Computed values

## trigonal tellurium, -4.5% axial strain in the [11̄00] direction
LDA results
volume: 30.4 Å³ per atom
measured: unstrained Te (P3121): volume = 33.99 Å³/atom (diffraction)

## rhombohedral AsFeO₃ [R3m]
PBE results
volume: 13.4 Å³ per atom

## orthorhombic TiWO₅ [Pmn2₁]
PBEsol results
volume: 13.1 Å³ per atom

## zincite (zinc oxide)
SevenNet-0 (machine-learned potential) results
volume: 12.4 Å³ per atom
measured: volume = 11.80 Å³/atom (diffraction)

## hexagonal Ti₆SeS₅ [P6̄m2]
PET-OMat-S (machine-learned potential) results
volume: 15.2 Å³ per atom

## monoclinic Rb₂Cu₂Cl₃Br₃ [Cm], +2% axial strain in the [100] direction
CHGNet 0.3.0 (machine-learned potential) results
volume: 28.2 Å³ per atom

## trigonal SnSiGe₂ [P3m1], ordering with P3m1 symmetry, 17% of pairs unlike
PBEsol results
volume: 24.8 Å³ per atom

## trigonal Ge₂SbAsTe₅ [P3m1]
rev-vdW-DF2 results
volume: 28.8 Å³ per atom